Experiment gives PdS (P42/m) a volume of 17.08 Å³/atom (diffraction). PET-OMAD-S (machine-learned potential) predicts that PdS in P63/mmc has a volume of 15.6 Å³ per atom.
PET-OMat-S (machine-learned potential) gives Ni₃Pd₂RuGeSi₂ in Amm2 a volume of 12.9 Å³ per atom.
DFT-r2SCAN predicts that FeSi-type CoGe has a volume of 12.0 Å³ per atom.
r²SCAN+SOC gives InZn₆Sr₂ in P-3m1 a volume of 21.1 Å³ per atom.
DFT-r2SCAN gives BaSr2Au3Zn6Ga3 in Fmm2 a volume of 21.2 Å³ per atom.
MACE-MPA-0 (machine-learned potential) gives Sn₂Co₂Ca in I4/mmm a volume of 20.0 Å³ per atom.
DFT-PBEsol gives Cu₃AlNi in Cm a volume of 11.8 Å³ per atom.
SevenNet-0 (machine-learned potential) predicts that Ta₆Hf₂SiGe₃ in C2 has a volume of 17.5 Å³ per atom.